{"formula": "Ga2ZnHf", "sg": "P4/mmm, #123", "case": "neutral gallium vacancy (V_Ga), cell size N_atoms = 32", "xc": "DFT-r2SCAN", "DOS within ~0.4 eV of E_F [states/eV per atom]": 0.248}
{"formula": "Ag7Pd3", "sg": "P-1, #2", "case": "substitutional zinc on the silver site (Zn_Ag) (site 3 of 4), 1/21 substitution", "xc": "DFT-HSE06", "remark": "doubtful: it includes the strain energy of another functional's geometry", "substitution energy [eV]": -0.75}
{"formula": "Mo4W2Ta", "sg": "I4mm, #107", "xc": "DFT-HSE06", "remark": "doubtful: it includes the strain energy of another functional's geometry", "formation energy per atom [eV/atom]": -0.08}
{"formula": "Mo4Zr", "sg": "I4/m, #87", "case": "(100) face, 3.6 Å thick film", "xc": "r2SCAN+rVV10", "γ_surf [J/m^2]": 3.05}
{"formula": "Pd4Zr2HfAs4", "sg": "P1, #1", "xc": "DFT-r2SCAN", "DOS within ~0.4 eV of E_F [states/eV per atom]": 0.205}
{"formula": "Sc8FeCu2", "sg": "C2/m", "case": "neutral Fe-on-Cu antisite, 33-atom cell", "xc": "DFT (LDA)", "DOS within ~0.4 eV of E_F [states/eV per atom]": 0.950}
{"formula": "Sn2AsTe", "sg": "R3m, #160", "case": "(11-20) face, 8.2 Å thick film", "xc": "PET-MAD-S 1.6 (machine-learned potential)", "γ_surf [J/m^2]": 0.39}
{"formula": "gold", "case": "(0001) face, 9.8 Å thick film", "xc": "DFT-PBEsol", "vacuum work function [eV]": 5.25, "lab value": "Au (fcc, Fm-3m): work function 5.22 eV (293 K, photoelectric)"}
{"formula": "rock-salt scandium nitride", "xc": "PET-OMat-S (machine-learned potential)", "bulk modulus [GPa]": 196, "lab value": "bulk modulus 221 GPa (powder, synchrotron XRD in a diamond anvil cell to 53.9 GPa)"}
{"formula": "Ca2Ba2As2O", "sg": "I4/mmm, #139", "case": "substitutional tellurium on the arsenic site (Te_As), 1/10 substitution", "xc": "optB88-vdW", "remark": "doubtful: it includes the strain energy of another functional's geometry", "substitution energy [eV]": -0.26}
{"formula": "β-potassium borohydride", "case": "(001) face, 16.3 Å thick film", "xc": "HISS", "calculated E_g [eV]": 7.52}
{"formula": "CoInF6", "sg": "R-3, #148", "case": "neutral cobalt on the indium site (Co_In), cell size N_atoms = 32", "xc": "LDA+U", "remark": "doubtful: the cells may differ in a second way, such as a distortion that only some of them made, so their differences needn't come from the stated change", "DOS within ~0.4 eV of E_F [states/eV per atom]": 0.180}